Calculated properties

Gd2TeO6 [P212121] | HSE06 (remark: the magnetic order is undecided) | largest site-resolved magnetic moment 6.88 μ_B | spontaneous magnetization 0.00 T | ferromagnetic stabilization energy relative to the lowest competing magnetic order 0.0 meV per magnetic atom
Mg7Al22O40 [Cm] | HSE06 | calculated Eg (direct) 4.71 eV
tetragonal Nb3 P1 [I-4] | r²SCAN | atomic volume 16.5 Å³/atom
tetragonal Cd1 Ge1 Li2 S4 [I-4] | HSE06 | calculated band gap Eg 3.78 eV [observed: Cd1 Ge1 Li2 S4 (Pmn21): band gap = 3.1 eV (powder, diffuse reflectance)]
tetragonal Pt2Si | a learned potential, at 300 K with vibrations, on a structure that the potential relaxed and DFT didn't | volume at 300 K from a machine-learned potential including vibrational effects 15.25 Å³/atom [observed: volume = 15.49 Å³/atom (diffraction)]
tetragonal Be1 Cd1 Ge2 P4 [I-4] | r²SCAN | formation enthalpy -0.21 eV atom⁻¹
orthorhombic As1 Hg1 P1 [I212121] | r²SCAN | calculated band gap Eg 0.00 eV
As2Se2S [C2/m] | rev-vdW-DF2 | theoretical density 4.91 g/cm3 | energy above the convex hull of competing phases 19 meV/atom